1. K₄H₃Cl (space group Pm3̄m): GGA-PBEsol polycrystalline transverse sound velocity 2.595 km s⁻¹, elastic Debye temperature θ_D 291.9 K
2. MgZnO2 (space group P3m1), -1.5% biaxial strain in the (0001) plane: GGA-PBEsol polycrystalline transverse sound velocity 3.108 km s⁻¹, elastic Debye temperature θ_D 459.6 K
3. TiRu (space group R-3m): GGA-PBEsol polycrystalline transverse sound velocity 3.628 km s⁻¹, elastic Debye temperature θ_D 498.7 K
4. alpha-GeTe, (0001)-plane biaxial strain: +0.75%: GGA-PBEsol polycrystalline transverse sound velocity 2.224 km s⁻¹, elastic Debye temperature θ_D 245.7 K; vs experiment: unstrained GeTe (rhombohedral, R3m): transverse speed of sound = 1.959 km/s (ceramic, 300 K, ultrasonic flaw detector); unstrained GeTe (trigonal, distorted NaCl, R3m): Debye temperature = 205 K (calorimetric, three-dimensional Debye fit, 50 K to room temperature)
5. CsRb3F4 (space group Pm-3m): PET-OMAD-S (machine-learned potential) polycrystalline transverse sound velocity 1.805 km s⁻¹, elastic Debye temperature θ_D 209.7 K
6. Cu₃ScGa₂O₆ (space group C2/m): GGA-PBEsol polycrystalline transverse sound velocity 3.058 km s⁻¹, elastic Debye temperature θ_D 453.5 K
7. Cs₂RbI₃ (space group P3̄m1): DFT-LDA polycrystalline transverse sound velocity 1.445 km s⁻¹, elastic Debye temperature θ_D 137.5 K
8. CoRuAl2 (space group P4/mmm): GGA-PBEsol polycrystalline transverse sound velocity 4.145 km s⁻¹, elastic Debye temperature θ_D 593.2 K
9. In2SbAs (space group P-4m2): GGA-PBEsol polycrystalline transverse sound velocity 1.977 km s⁻¹, elastic Debye temperature θ_D 208.4 K
10. CaGe (space group Cmcm): GGA-PBEsol polycrystalline transverse sound velocity 3.074 km s⁻¹, elastic Debye temperature θ_D 350.4 K
11. ordered ScAs₀.₅P₀.₅ (space group P4/mmm): PET-OMAD-S (machine-learned potential) polycrystalline transverse sound velocity 3.575 km s⁻¹, elastic Debye temperature θ_D 442.8 K
12. ordered In₀.₅Al₀.₅N (space group R3m), (0001)-plane biaxial strain: +1%: GGA-PBEsol polycrystalline transverse sound velocity 3.711 km s⁻¹, elastic Debye temperature θ_D 523.6 K